DFT results

r²SCAN run on Ni1 S4 Ti2 [Pm] finished: maximum local magnetic moment = 1.21 μB, net magnetization = 0.00 T, abs((N_↑ − N_↓)/(N_↑ + N_↓)) at EF = 0.0 %, min(E_non-FM) − EFM = -4.1 meV per magnetic atom
r²SCAN run on Fe2O3 [C2/m] finished: maximum local magnetic moment = 3.81 μB, net magnetization = 0.00 T, min(E_non-FM) − EFM = -170 meV per magnetic atom [expt.: Fe2O3 (maghemite): saturation magnetisation = 0.54 T; Fe2O3 (α, R-3c): ordered moment = 4.9 μB (for Fe, 4.2 K)]
r²SCAN run on Al1 Fe8 Ga3 [Imm2] finished: maximum local magnetic moment = 2.79 μB, net magnetization = 1.58 T, abs((N_↑ − N_↓)/(N_↑ + N_↓)) at EF = 32 %, min(E_non-FM) − EFM = 89.9 meV per magnetic atom
r²SCAN run on perovskite CaMoO3 finished: maximum local magnetic moment = 0.86 μB, net magnetization = 0.00 T, abs((N_↑ − N_↓)/(N_↑ + N_↓)) at EF = 0.0 %, min(E_non-FM) − EFM = -90 meV per magnetic atom
HSE06 run on Cu2Ni2MnF10 [P42/mnm] finished: maximum local magnetic moment = 4.17 μB, net magnetization = 0.00 T, min(E_non-FM) − EFM = -22 meV per magnetic atom
r²SCAN+rVV10 run on barium manganese tetrafluoride [Cmc21] finished: maximum local magnetic moment = 4.15 μB, net magnetization = 0.00 T, min(E_non-FM) − EFM = -26 meV per magnetic atom [expt.: ordered moment = 4.8 μB (for Mn, neutron diffraction)]
PBE run on spinel mercury chromium selenide finished: maximum local magnetic moment = 2.85 μB, net magnetization = 0.43 T, min(E_non-FM) − EFM = 19 meV per magnetic atom [expt.: ordered moment = 3 μB (for Cr, 2 K, saturation magnetization per Cr ion), net moment = 0.857 μB/atom (give or take 0.1, at 2 K, by magnetometry, on a single crystal)]
r²SCAN run on Mg3 Mn2 S7 Tl4 [P3m1] finished: maximum local magnetic moment = 3.91 μB, net magnetization = 0.00 T, min(E_non-FM) − EFM = -367 meV per magnetic atom
r²SCAN run on Cs2 F6 K1 Ru1 [Fm-3m] finished: maximum local magnetic moment = 0.64 μB, net magnetization = 0.06 T, min(E_non-FM) − EFM = 0.0 meV per magnetic atom
r²SCAN run on double perovskite La2CuRhO6 finished: maximum local magnetic moment = 0.79 μB, net magnetization = 0.19 T, abs((N_↑ − N_↓)/(N_↑ + N_↓)) at EF = 100 %, min(E_non-FM) − EFM = 22 meV per magnetic atom
r²SCAN+U run on O10 Sc2 V7 [P1] finished: maximum local magnetic moment = 2.17 μB, net magnetization = 0.00 T, min(E_non-FM) − EFM = -262 meV per magnetic atom
r²SCAN+rVV10 run on Mo1 Nb1 O6 Sr2 [P4/mbm] finished: maximum local magnetic moment = 1.01 μB, net magnetization = 0.00 T, abs((N_↑ − N_↓)/(N_↑ + N_↓)) at EF = 0.0 %, min(E_non-FM) − EFM = -251 meV per magnetic atom
r²SCAN+rVV10 run on cubic CsFeO2 finished: maximum local magnetic moment = 3.43 μB, net magnetization = 0.00 T, min(E_non-FM) − EFM = -574 meV per magnetic atom [expt.: CsFeO2 (Pbca): ordered moment = 3.9 μB (for Fe, neutron powder diffraction)]
PBE run on Cr1 F6 Li1 Mn1 [P2/c] finished: maximum local magnetic moment = 4.04 μB, net magnetization = 0.70 T, min(E_non-FM) − EFM = 5 meV per magnetic atom [expt.: Cr1 F6 Li1 Mn1 (phase not stated): saturation moment per atom = 0.456 μB (4.2 K)]
r²SCAN+U run on Co1 F6 Mn1 [P21/c] finished: maximum local magnetic moment = 2.61 μB, net magnetization = 0.72 T, min(E_non-FM) − EFM = 1 meV per magnetic atom
r²SCAN run on Al2 Fe1 O6 V1 [R3] finished: maximum local magnetic moment = 3.78 μB, net magnetization = 0.38 T, min(E_non-FM) − EFM = -139 meV per magnetic atom
r²SCAN run on La2TiAl3 [R-3m] finished: maximum local magnetic moment = 1.06 μB, net magnetization = 0.00 T, abs((N_↑ − N_↓)/(N_↑ + N_↓)) at EF = 0.0 %, min(E_non-FM) − EFM = -88 meV per magnetic atom
r²SCAN run on Bi1 Co1 Ir1 O6 [P312] finished: maximum local magnetic moment = 0.86 μB, net magnetization = 0.00 T, min(E_non-FM) − EFM = -47 meV per magnetic atom
r²SCAN+U+rVV10 run on Cl4 Mg1 Mn1 [R-3m] (remark: the magnetic order is undecided) finished: maximum local magnetic moment = 4.49 μB, net magnetization = 0.43 T, min(E_non-FM) − EFM = 0.0 meV per magnetic atom
r²SCAN run on F6 Fe2 K1 [Cmmm] finished: maximum local magnetic moment = 3.70 μB, net magnetization = 0.00 T, min(E_non-FM) − EFM = -90.4 meV per magnetic atom
r²SCAN run on Ba2CoRuO6 [I4/mmm] finished: maximum local magnetic moment = 2.78 μB, net magnetization = 0.00 T, min(E_non-FM) − EFM = -70 meV per magnetic atom
r²SCAN+U run on KMn(CO3)2 [P-1] finished: maximum local magnetic moment = 3.42 μB, net magnetization = 0.00 T, min(E_non-FM) − EFM = -9 meV per magnetic atom
r²SCAN run on Be1 Li3 Mn2 P3 [Cm] finished: maximum local magnetic moment = 3.73 μB, net magnetization = 0.00 T, min(E_non-FM) − EFM = -563 meV per magnetic atom
r²SCAN run on Cu4 In1 Mn2 Sn1 [P4/mmm] finished: maximum local magnetic moment = 3.97 μB, net magnetization = 0.80 T, abs((N_↑ − N_↓)/(N_↑ + N_↓)) at EF = 8 %, min(E_non-FM) − EFM = 67 meV per magnetic atom